Bi2ScAlO6 (P4/mmm); LDA; calculated band-gap energy: 0.74 eV
NbMoN2 (P-6m2), under biaxial strain of -1% in the (0001) plane; PW91; volume: 10.4 Å³/atom
Ca2ScNbO6 (Pmm2); PBEsol (remark: doubtful); orientationally averaged effective hole mass (harmonic average): 1.569 m_0
LuPtBi (P4/nmm); PBE; calculated band-gap energy: 0.00 eV
HfTi2MoSi8 (Pm); PET-OMAD-S (machine-learned potential); frequency of the lowest Γ-point optical mode (negative values denote imaginary frequencies): 119.0 cm-1
CrBr3, nanosheet, biaxial strain ε∥ = +0.5%; MACE-MPA-0 (machine-learned potential); strain-induced change in total energy: 0.313 meV atom⁻¹; average in-plane stress (tensile positive): 0.216 N/m
Ag2PbSnS4 (C2/m); PET-OMat-S (machine-learned potential); Hill-averaged shear modulus GH: 17.03 GPa; Hill Young's modulus EH: 46.63 GPa
L10 PtZn (P4/mmm); PET-OMAD-S (machine-learned potential); volume: 13.9 Å³/atom [experiment: volume = 14.40 Å³/atom (diffraction)]
LiAlTi2O6 (Pmm2); SevenNet-0 (machine-learned potential); ΔEf: -2.76 eV atom⁻¹
Pt4GeSi (C2/m); PET-OMat-S (machine-learned potential); frequency of the lowest Γ-point optical mode (negative values denote imaginary frequencies): 48.51 cm-1
Mg2Cd2CaZnSe6 (Cm); PBEsol; volume: 27.4 Å³/atom
Sn2Si3Ge5 (I-4m2); PET-MAD-S 1.6 (machine-learned potential); ΔEf: 0.06 eV atom⁻¹
PdS2 (Pbca), +2% biaxial strain in the (001) plane; PBE+D3(BJ); density of states within about 0.4 eV of the Fermi energy: 0.319 states/eV per atom; direction-averaged in-plane stress σip (positive for tension): 1.990 GPa
MgZnSe2 (P3m1), P3m1 atomic arrangement with 12% mixed pairs; PBE; energy relative to the P3m1 ordering with 25% unlike pairs: -1.667 meV atom⁻¹
Al3AsSb2 (P3m1), under biaxial strain of -1.5% in the (11-20) plane; LDA (VWN) (remark: doubtful: it includes the strain energy of another functional's geometry); strain-induced change in total energy: -7.182 meV atom⁻¹
Sc4In3N7 (C2/m); PBE; average electron effective mass: 0.91 m_0
RbFe2S3 (Cmcm), uniaxial [100] strain of +1.6%; r2SCAN; density of states within about 0.4 eV of the Fermi energy: 0.570 states/eV per atom; spin polarisation in the vicinity of the Fermi level: 44.55 %; largest local magnetic moment (spin contribution): 2.276 Bohr magnetons
FeNiO2 (C2/m), uniaxial [010] strain of +0.5%; RPBE (remark: doubtful: the average over energy may be far from the value at the Fermi level itself, and can even change the other way); density of states within about 0.4 eV of the Fermi energy: 0.761 states/eV per atom
Na5Mn7O16 (P2/m); PBE+U; net magnetization: 0.79 μ_B/atom
w-BN, shear strain of +3.38% between the [1-100] and [11-20] directions; PBEsol; frequency of the lowest Γ-point optical mode (negative values denote imaginary frequencies): 465.9 cm-1
MgCdZn4O6 (Cm), -2.4% strain along the [010] axis, no transverse cell relaxation; PBE; average electron effective mass: 0.16 m_0
SnGe3O8 (Cmmm), uniaxial [001] strain of -1.5%; PBE; average electron effective mass: 0.20 m_0
RhCu2Al6 (C2/m), -2% uniaxial strain along [100]; PBE; largest Al–ligand distance in the first coordination shell: 3.150 Å; average transverse strain: 0.704 %
In2GaAsSb2 (C2), C2 order with 56% unlike pairs; vdW-DF-cx; density of states within about 0.4 eV of the Fermi energy: 0.523 states/eV per atom; ΔE relative to the Imm2 configuration: 4.726 meV atom⁻¹
HfZrN2 (P4/mmm), +0.8% biaxial strain in the (001) plane; optB88-vdW; calculated band-gap energy: 0.00 eV
HfSiC2 (R3m), under biaxial strain of +2.25% in the (0001) plane; PBE; perpendicular strain ε⊥ along the (0001) normal: -1.188 %
ZrI4 (P-43m), -1% biaxial strain in the (001) plane; rev-vdW-DF2 (remark: doubtful); average electron effective mass: 1.82 m_0
Sr2BN2Br (R-3m), -3% biaxial strain in the (0001) plane, other dimensions held; revPBE+D3(BJ); calculated band-gap energy: 3.03 eV
wurtzite GaN (P63mc), +1.5% uniaxial strain along [11-20]; PET-OMat-S (machine-learned potential); volume: 11.9 Å³/atom [experiment: unstrained GaN (P63mc): volume = 11.52 Å³/atom (diffraction)]
LaH2F (P6/mmm), uniaxial [11-20] strain of -1%; PBE; volume: 17.5 Å³/atom
InGaAl2O6 (R3); PBEsol; frequency of the lowest Γ-point optical mode (negative values denote imaginary frequencies): 160.0 cm-1; direction-averaged optical dielectric constant: 3.994; directionally averaged long-wavelength refractive index: 1.998; linear birefringence (e-ray index minus o-ray index): -0.048
HgZn2SeTe2 (P3m1), 6 GPa; Stillinger-Weber (force field); volume: 25.7 Å³/atom